First-principles data

Within r²SCAN, CdCl2F2Rb2 (I4/mmm, no. 139) (under an applied pressure of 1.5 GPa) (remark: without LO-TO splitting) is found to have a top optical phonon of 349 cm-1.
cubic magnesium peroxide (-1.5% equibiaxial strain in (001)) was studied in SevenNet-0 (machine-learned potential) (remark: without LO-TO splitting), where its top optical phonon equals 739 cm-1.
Within PBEsol, As3B7P2Sb2 (R3m, no. 160) ((11-20) biaxial strain, ε∥ = +3.6%, ε⊥ = 0) (remark: without LO-TO splitting) is found to have a top optical phonon of 703 cm-1.
pyrochlore Sc2Si2O7 (Fd-3m) was studied in r2SCAN+D3(BJ)-ATM (remark: without LO-TO splitting), where its top optical phonon equals 886 cm-1.
Within rVV10, Al4Ga4Se7Te (P3m1, no. 156) (-2% uniaxial deformation along [11-20]) (remark: without LO-TO splitting) is found to have a top optical phonon of 437 cm-1.
Li2SiSrTe4 (I-42m, no. 121) (+1.6% equibiaxial strain in (001)) was studied in PBEsol (remark: without LO-TO splitting), where its top optical phonon equals 346 cm-1.
In5Al3As8 (Cm) was studied in PBEsol (remark: without LO-TO splitting), where its top optical phonon equals 349 cm-1.
CuKS (Cmcm, no. 63) was studied in PBEsol (remark: without LO-TO splitting), where its top optical phonon equals 427 cm-1.
Ag4Au (Immm, no. 71) was studied in PBEsol (remark: without LO-TO splitting), where its top optical phonon equals 166 cm-1.
Within HSE06, Al10TiW (P312, no. 149) (remark: without LO-TO splitting) is found to have a top optical phonon of 391 cm-1.
Within PBEsol, Ge7Si3 (R3m, no. 160) (+2.4% equibiaxial strain in (11-20)) (remark: without LO-TO splitting) is found to have a top optical phonon of 436 cm-1.
CMoNNb (R3m, no. 160) (under an applied pressure of 2.5 GPa) was studied in PET-OMAD-S (machine-learned potential) (remark: without LO-TO splitting), where its top optical phonon equals 703 cm-1.
Ga4SeTe3 (P3m1, no. 156) (sheared by +1.5% between the [0001] and [11-20] axes) was studied in r2SCAN+D3(BJ) (remark: without LO-TO splitting), where its top optical phonon equals 294 cm-1.
C3Ca3Se (P-6m2, no. 187) was studied in r²SCAN (remark: without LO-TO splitting), where its top optical phonon equals 1734 cm-1.
CuGaTe4Zn2 (I-42m, no. 121) (+0.8% equibiaxial strain in (100)) was studied in HSE06 (remark: without LO-TO splitting), where its top optical phonon equals 201 cm-1.
Co5Cr (P4/mmm, no. 123) was studied in MEAM (force field) (remark: without LO-TO splitting), where its top optical phonon equals 240 cm-1.
F3Na3O3W (R3, no. 146) was studied in r²SCAN (remark: without LO-TO splitting), where its top optical phonon equals 934 cm-1.
Within PBEsol, manganese aluminum (P4/mmm, no. 123) (under an applied pressure of 15 GPa) (remark: doubtful: the cells may differ in a second way, such as a distortion that only some of them made, so their differences needn't come from the stated change; without LO-TO splitting) is found to have a top optical phonon of 391 cm-1.
Within r²SCAN, Cd2MgS2Se (Imm2, no. 44) (under an applied pressure of 1 GPa) (remark: without LO-TO splitting) is found to have a top optical phonon of 342 cm-1.
Within r2SCAN+D3(BJ), HP1-SiS2 (P21/c) (remark: without LO-TO splitting) is found to have a top optical phonon of 606 cm-1. In experiments on SiS2 (bulk chain structure of edge-sharing tetrahedra, Ibam), the highest zone-centre phonon is 630 cm⁻¹ (Raman).
pyrite-type tin dioxide (Pa-3, no. 205) (+0.5% uniaxial deformation along [111]) was studied in N12 (remark: without LO-TO splitting), where its top optical phonon equals 638 cm-1. Experiment gives unstrained SnO2 (rutile, P42/mnm) a highest zone-centre phonon of 779.2 cm⁻¹ (powder, Raman).
Within PBEsol, AsBr3Ca3 (Pm-3m, no. 221) (remark: without LO-TO splitting) is found to have a top optical phonon of 198 cm-1.
V4Au (I4/m) (on the lattice of Ta4Au) was studied in PET-OMAD-S (machine-learned potential) (remark: without LO-TO splitting), where its top optical phonon equals 179 cm-1.
Within PET-OMAD-S (machine-learned potential), CdCuGaS3 (Cm, no. 8) (-3% equibiaxial strain in (001)) (remark: without LO-TO splitting) is found to have a top optical phonon of 373 cm-1.